DFT results

When ErI3 (erbium(III) iodide) (space group R-3, no. 148) is calculated with HSE06 (remark: 4f levels left out), the theoretical smallest direct gap is 4.01 eV. We ran r²SCAN on AgKSe (space group P4/nmm, no. 129) and found that its volume per atom is 26.1 Å³/atom. When it is measured, the volume is 25.84 Å³/atom (diffraction). When y-yttrium pyrosilicate is calculated with r²SCAN, the total magnetic moment per atom is 0.00 Bohr magnetons per atom. We ran PBE on Cs3S4Ta (space group I-43m, no. 217) and found that its volume per atom is 39.0 Å³/atom. As measured, Cs3S4Ta (Pnma) has a volume of 35.46 Å³/atom (153 K, diffraction). We ran PBE on CeIrO6Sr2 (space group P2_1/c, no. 14) and found that its E_f is -2.41 eV per atom. We ran PBE on CoB (cobalt monoboride) (space group Pnma, no. 62) and found that its E_f is -0.09 eV per atom. We ran r²SCAN+U on F12Fe2Li3Mn (space group P2_12_12, no. 18) and found that its crystal density is 3.56 g/cc and its energy above the convex hull of competing phases is 5 meV atom⁻¹. We ran r²SCAN on AsCa2ClO4 (space group Pbcm, no. 57) and found that its theoretical band-gap energy is 4.87 eV. When La3Lu5O12 (space group Pm, no. 6) is calculated with HSE06, the theoretical band-gap energy is 6.21 eV. We ran HSE06 on F6Fe2Li (space group P321, no. 150) and found that its E_f is -2.73 eV per atom. We ran r²SCAN on B2RuW2 (space group Immm, no. 71) and found that its shear modulus G is 174.7 GPa and its E-modulus is 448 GPa. When BiLa3S6 (space group P2_1/m, no. 11) is calculated with HSE06, the theoretical band-gap energy is 1.74 eV. When AuCs2CuSe6 (space group C2, no. 5) is calculated with HSE06, the theoretical smallest direct gap is 1.59 eV. When CaCdCl2F2 (space group P4mm, no. 99) is calculated with r²SCAN, the crystal density is 4.36 g/cc, the energy above the convex hull of competing phases is 126 meV atom⁻¹ and the atomisation energy per atom is 3.94 eV per atom. We ran r²SCAN on BiF6Mg (space group R-3, no. 148) and found that its volume per atom is 14.2 Å³/atom. We ran r²SCAN on half-Heusler NiSiZr and found that its total magnetic moment per atom is 0.00 Bohr magnetons per atom.